Simulation summary

compound	space group	system	theory	remark	result	measured
Mo1 S2 Se2 W1	Pmn2_1	-	DD-r²SCANH	-	computed maximum gap around the Fermi energy 1.482 eV; computed HOMO-LUMO gap 1.482 eV	Mo1 S2 Se2 W1 (alloy, P63/mmc): optical gap = 1.74 eV (nanostructure, UV-Vis absorbance)
Au4 Cu2 Sr3	C2/m	-	PET-OMat-S (machine-learned potential)	without LO-TO splitting	top zone-centre optical mode 172 cm^-1	-
α-GeTe	-	Pb atom occupying a Ge lattice site (Pb(Ge)), 1 in 27	r2SCAN meta-GGA	-	substitution energy E_sub -0.69 eV	-
F6 In1 Rh1	C2/m	neutral F vacancy (V(F)) (site 2 of 2), 32-atom cell	rVV10	-	net spin magnetization integrated over the cell 1 μ_B; largest atomic spin magnetic moment 0.667 μ_B	-
Mg3ZrCu4	R-3m	-	r2SCAN meta-GGA	-	electronic DOS in a window of about ±0.4 eV centered on the Fermi energy 0.417 states/eV per atom	-
Al4 Mn1 Pt2 (10-11) surface	R-3m	10.8 Å film	DFT-LDA	-	net magnetic moment μ 0.27 μ_B/atom	-
Ag6 Cu1	I4/mmm	neutral N in an interstitial position (N(i)), 35-atom cell, Cu-rich	DFT-LDA	doubtful: it includes the strain energy of another functional's geometry	defect formation energy 1.24 eV	-
PdMoP2	P63/mmc	neutral Pd vacancy, 32-atom cell, from the pure elements	DFT (PBEsol)	-	defect formation energy 1.22 eV	-
Cu1 Ga2 Sc1	P4/mmm	W atom occupying a Sc lattice site (W(Sc)), 1 in 8	r²SCAN+SOC	doubtful: it includes the strain energy of another functional's geometry	substitution energy E_sub 1.82 eV	-
B6 Cl1 K3 O10	R3m	neutral B vacancy (V(B)) (3-fold site), 60-atom cell	HSE06+SOC	doubtful: the step to a band edge, which was taken from another method's bands, may not hold here	computed maximum gap around the Fermi energy 3.337 eV	-
La1 Lu2 Nb1 O7	Cmcm	-	SevenNet-0 (machine-learned potential)	doubtful: the cell and its end members may not have kept one structure	mixing enthalpy with respect to Cmcm La3NbO7 and Cmcm Lu3NbO7 -40.79 meV per atom	-
Cu1 F3 Na1 (100) surface	Pnma	11.1 Å film	r²SCAN+D3(BJ)	-	electron affinity 5.63 eV	-